When LuNbSe4 (P-6m2) is calculated with TPSS, the calculated electronic band gap is 0.00 eV. When rhombohedral ordered Al0.5In0.5Sb (R3m) is calculated with DFT-LDA, the relative energy E_rel (reference: P-4m2 ordering) is 6.076 meV atom⁻¹. When tetragonal NbOCl3 (P4_2/mnm) (-3.6% biaxial strain in the (001) plane) is calculated with PET-OMAD-S+D3(BJ) (machine-learned potential), the mean atomic volume is 20.0 A^3/atom. In experiments on unstrained NbOCl3 (P42/mnm), the volume is 23.40 Å³/atom (diffraction). We ran r2SCAN+D3(BJ) on monoclinic TiHf2S6 (C2/m) and found that its calculated minimum direct band gap is 0.830 eV. We ran LAK on tetragonal AlAgCoTi (P4mm) (remark: doubtful: it includes the strain energy of another functional's geometry) and found that its E_f is -0.12 eV per atom. When tetragonal Ge2Si (I-4m2) (-1% biaxial strain in the (001) plane) is calculated with MACE-MPA-0 (machine-learned potential), the E_strain is 1.676 meV atom⁻¹ and the half-trace of the in-plane stress tensor (compression negative) is -1.215 GPa. When rhombohedral HfSnGe2 (R3m) is calculated with vdW-DF2, the min. optical phonon freq. at Γ (imag. as negative) is 31.37 1/cm. We ran GGA-PBEsol on trigonal Re7Ta3 (P3m1) and found that its mass per unit volume is 19.71 g/cm^3, its avg. NN distance rNN is 2.711 Å, its unit-cell edge length a is 2.774 Å, its lattice constant c is 23.35 Å and its mean Ta-site bond distance (CN = 12) is 2.871 Å. We ran AM05 on orthorhombic VTiNb2O8 (Pmmm) (remark: doubtful: it includes the strain energy of another functional's geometry) and found that its E_f is -2.56 eV per atom. When monoclinic NiCo4V3Si4 (Pm) is calculated with GGA-PBE, the E_f is -0.52 eV per atom. When hcp Au is calculated with GGA-PBE, the mean atomic volume is 18.2 A^3/atom. As measured, Au (P63/mmc) has a volume of 17.77 Å³/atom (diffraction). When trigonal AlTi2Hf2N3 (P-3m1) (at 16 GPa) is calculated with SCAN, the calculated electronic band gap is 0.00 eV.